Calculated properties

compound & space group & system & observed & theory & remark & result \\
\hline
aluminum niobate (AlNbO$_4$) & P2$_1$2$_1$2 & (100) in-plane biaxial strain of -0.5% & - & DFT-PBEsol & - & volume 10.1 Å3/atom \\
HgCd$_5$S$_5$Te & P3m1 & 2 GPa & - & DFT-HSE06 & - & volume 26.2 Å3/atom \\
C$_4$H$_8$N$_2$O$_4$ & C2/m & - & - & HSE06+BSE & - & lowest direct exciton binding energy 2.795 eV; lowest dipole-allowed exciton energy 3.582 eV \\
AuAgPd$_8$ & P2/m & - & - & DFT-PBEsol & - & volume 15.0 Å3/atom \\
Fe$_2$MnScC & P4/mmm & - & - & DFT-HSE06 & - & magnetic moment 1.51 μ_B/atom \\
ZrPt$_2$TeSe$_5$ & Cm & - & - & optPBE-vdW & doubtful & electron effective mass m* 0.59 m_e \\
Al$_4$ZnP$_4$S & R3m & - & - & DFT-r2SCAN & - & volume 20.4 Å3/atom \\
AgGaBa$_2$O$_4$ & P4/mmm & - & - & AM05 & - & calculated E$_{gap}$ 1.12 eV \\
CClN & Pmmn & at 1.5 GPa & CClN (Pmmn) at ambient pressure: volume 21.63 Å³/atom (diffraction) & PBEsol+D3(BJ) & - & volume 16.4 Å3/atom \\
GaPdNb$_6$ & Pm$\bar{3}$ & - & - & MS-B86bl & - & average DOS within approximately ±0.2 eV of the Fermi level 1.478 states/eV per atom \\
lead zinc tungstate (Pb$_2$ZnWO$_6$) & I4/m & - & - & DFT-PBEsol & - & median optical transition energy 5.289 eV \\
carbon diselenide (CSe$_2$) & P4$_2$/mnm & - & - & rev-vdW-DF2 & doubtful & electron effective mass m* 1.02 m_e \\